Calculated properties

vacancy-ordered double perovskite cesium tellurium chloride [Fm3̄m], +2% biaxial strain in the (001) plane by PET-MAD-S 1.6+D3(BJ) (machine-learned potential) → volume 31.9 Å³ per atom [observed: unstrained Cs2TeCl6 (Fm-3m): volume 31.65 Å³/atom (diffraction)]
zirconium silicon telluride [P4/nmm], on the lattice of ZrSiSe by PBEsol → mean distance to the nearest neighbour 2.685 Å, mean distance from the Te site to its 9 nearest neighbours 3.013 Å